At the LDA level, the nickel niobium oxide NiNb₂O₆ (Pbcn) shows a mean atomic volume of 11 Å^3/atom. Measurements on it find a volume of 11.09 Å³/atom (diffraction). According to HSE06, the cesium tin iodide CsSnI₃ (Pnma) (remark: it relaxed far from the starting structure) has a mean atomic volume of 48 Å^3/atom. When CsSnI3 (Pnma) is measured, the volume is 43.59 Å³/atom (300 K, diffraction). According to HSEsol, rutile GeO2 (P42/mnm) has a mean atomic volume of 9 Å^3/atom. In the lab, GeO2 (P42/mnm) shows a volume of 9.21 Å³/atom (diffraction). At the optB88-vdW level, 3R-ZrCl₂ shows a mean atomic volume of 22 Å^3/atom. In the lab, it shows a volume of 21.33 Å³/atom (diffraction).